First-principles data

Formula & Symmetry & System & Theory & Calculated smallest direct gap [eV] & experiment \\
\hline
AlGaInN$_3$ & #156 & +1.5% biaxial strain in the (11-20) plane & HSE06@PBE & 2.465 & - \\
ordered Rb$_{0.5}$Na$_{0.5}$HO & #6 & +3% biaxial strain in the (001) plane & PBE0 & 4.815 & - \\
magnesium metagermanate ilmenite & - & at 3 GPa & GLLB-SC & 6.962 & MgGeO3 (Pbca) at ambient pressure: optical gap 5.68 eV (polycrystal, 295 K, diffuse reflectance) \\
hafnium diselenide & - & 2D form, on the lattice of HfS2 & HSE06 & 2.078 & - \\
O$_6$SnTiZn$_2$ & #146 & +1% uniaxial strain along [0001] & vdW-DF2 & 2.945 & - \\
O$_{12}$WY$_6$ & #148 & - & HSE06@PBE & 5.059 & - \\
AlB$_2$P$_3$ & #156 & +0.5% uniaxial strain along [0001] & HSE06@PBE & 2.275 & - \\
BiSSbTe$_2$ & #160 & - & GLLB-SC & 0.960 & - \\
ZnCdGa4Se8 & C2 & on the lattice of ZnCdAl4Se8 & r2SCAN & 1.935 & - \\
HfSn3S8 & - & sheet & PBEsol & 1.257 & - \\
ordered Si$_{0.5}$Ge$_{2.5}$N$_4$ & #9 & -1.6% biaxial strain in the (001) plane & r2SCAN & 3.689 & - \\
Li2AgF3 & P-3m1 & - & PBE & 2.307 & - \\
O$_8$ScTa$_2$Y & #3 & +2% uniaxial strain along [010] & PBE & 4.211 & - \\
Al$_2$B$_3$GaN$_6$ & #8 & +3% uniaxial strain along [100] & r2SCAN & 4.365 & - \\
ClHRb$_2$ & #127 & - & HSE06@PBE & 4.441 & - \\
hexagonal tungstic oxide & #191 & - & PBE0@PBE & 3.567 & WO3 (P21/c): smallest direct gap 3.5 eV (direct optical gap, photoelectrochemical) \\